Simulation summary

Formula  Symmetry  System  Theory  Remark  Result  observed
PtK2C2  -  slab cut parallel to the (11-20) plane, ~10 Å thick, indexed on the ordered crystal's axes, outermost K replaced by Na  DFT (PBEsol)  -  IP 3.27 eV  -
PtHfS2Se2  Pm  neutral S on the Pt site, pure-element reservoirs, 24-atom supercell  PET-OMAD-S (machine-learned potential)  doubtful: it includes the strain energy of another functional's geometry  formation energy E_f 2.02 eV  -
WTaS2Se2  P3m1  vanadium-for-Ta substitution, on 1 of 4 sublattice sites  rSCAN  -  DOS within ~0.4 eV of EF 0.207 states/eV per atom; spin polarization near EF 5.43 %; total spin moment per cell 2.039 μ_B; maximum spin magnetic moment on a single atom 1.459 μ_B  -
ScSbSe2Te  R3m  2D form, layer number N = 1  rev-vdW-DF2  -  cleaving energy 0.47 J/m^2  -
delafossite PdCoO2  R-3m  (11-20) surface, 7.2 Å film  MACE-MPA-0 (machine-learned potential)  -  specific surface energy 0.91 J/m^2  -
sodium telluride (Na2Te)  Pnma  -  PBE0@PBE  -  calculated band-gap energy 2.98 eV  -
Zn5Cd3S5Se3  Cm  -  PET-MAD-S 1.6 (machine-learned potential)  -  average volume per atom 22.8 Å^3/atom  -
FeZr2HfSc3Te2  Pm  -  DFT (PBE)  doubtful  enthalpy of formation -0.57 eV/atom  -
antifluorite Li2Se  Fm-3m  -  PET-MAD-S 1.6 (machine-learned potential)  -  enthalpy of formation -1.44 eV/atom  formation enthalpy -434.1 kJ/mol (298.15 K)
Cs2Ni2PdSe4  C2/m  -  DFT (PBE)  -  calculated band-gap energy 0.66 eV  -
In2SrP2  P63/mmc  neutral In on the Sr site, cell size N_atoms = 30  DFT-LDA  -  calculated widest gap in the density of states around EF 0.407 eV; calculated gap between the highest occupied and lowest unoccupied levels 0.000 eV  -
Ga3In2N5  R3m  neutral vacant N site (site 1 of 5), cell size N_atoms = 30  DFT (PBE)  doubtful  total spin moment per cell 0.000 μ_B; maximum spin magnetic moment on a single atom 0.000 μ_B  -
NbTa2C3  Immm  -  PET-OMat-S (machine-learned potential)  without LO-TO splitting  highest-frequency Γ mode without LO–TO splitting 609 1/cm  -
AlSc3YN5  Cm  neutral vacant Sc site (site 3 of 3), cell size N_atoms = 50  r2SCAN meta-GGA  -  mean radial displacement of the defect's first coordination shell (positive outward) 0.155 Å; largest host-atom relaxation distance 0.231 Å  -
(11-20)-oriented In3PAs2 surface  P3m1  thickness t = 8.5 Å  HSEsol  -  calculated minimum direct energy gap 1.638 eV  bulk In3PAs2 (alloy, F-43m): band gap 0.7 eV (0 K, transmission edge and photoluminescence)
(100)-oriented Pt2GeSi surface  Pmn21  thickness t = 3.7 Å  optB88-vdW  -  work function φ 5.05 eV  -